First-principles data

## Ca2PdGe (Cmcm)
r2SCAN results
calculated VBM–CBM gap: 0.0 eV

## Li2SiO3 (C2221)
r2SCAN results
atomic volume: 10 Å^3/atom
experiment: Li2SiO3 (Cmc21): volume = 9.84 Å³/atom (diffraction)

## orthorhombic Lu$_2$BaS$_4$ (Cmcm)
r2SCAN results
atomic volume: 25 Å^3/atom
experiment: Lu2BaS4 (Pnma): volume = 24.44 Å³/atom (293 K, diffraction)

## CrO(SO4) (P-1)
r²SCAN+U results
remark: the magnetic order is undecided
largest local moment: 2.12 μB
spontaneous magnetization: 0.29 T
energy change from FM to the most stable non-FM ordering: 0.0 meV per magnetic atom

## orthorhombic SrB$_2$O$_3$F$_2$ (P2$_1$2$_1$2$_1$)
r2SCAN results
atomic volume: 10 Å^3/atom

## orthorhombic VCl$_2$·2H$_2$O (Cmcm)
r²SCAN+rVV10 results
net spin moment: 0.0 Bohr magnetons per atom

## CrSiO2F2 (Cmcm)
r²SCAN+rVV10 results
formation energy from the elements: -2.8 eV per atom

## tetragonal EuLaO$_2$I$_2$ (P4mm)
r2SCAN results
remark: the magnetic order is undecided
largest local moment: 6.07 μB
spontaneous magnetization: 0.44 T
absolute spin polarisation at the Fermi level: 88 %
energy change from FM to the most stable non-FM ordering: 1 meV per magnetic atom

## trigonal Bi$_3$SBr$_7$ (P3m1)
r²SCAN+D4 results
formation energy from the elements: -0.8 eV per atom

## V2NiSb6 (I4/m)
r2SCAN results
net spin moment: 0.0 Bohr magnetons per atom

## monoclinic VNp$_2$CrO$_6$ (P2$_1$/c)
r2SCAN results
formation energy from the elements: -3.1 eV per atom

## Ga2BaGeTe6 (P1, No. 1)
r2SCAN results
formation energy from the elements: -0.7 eV per atom

## cubic SnVMn$_2$ (Fm$\bar{3}$m)
r2SCAN results
formation energy from the elements: -0.2 eV per atom

## orthorhombic InSBr (Pmmn)
r²SCAN+rVV10 results
net spin moment: 0.0 Bohr magnetons per atom

## tetragonal GaCu$_2$Te$_2$I (I$\bar{4}$m2)
r²SCAN+rVV10 results
shear modulus μ: 22.9 GPa
E: 60 GPa

## Na2GeB3 (R-3m)
HSE06 results
calculated VBM–CBM gap: 1.7 eV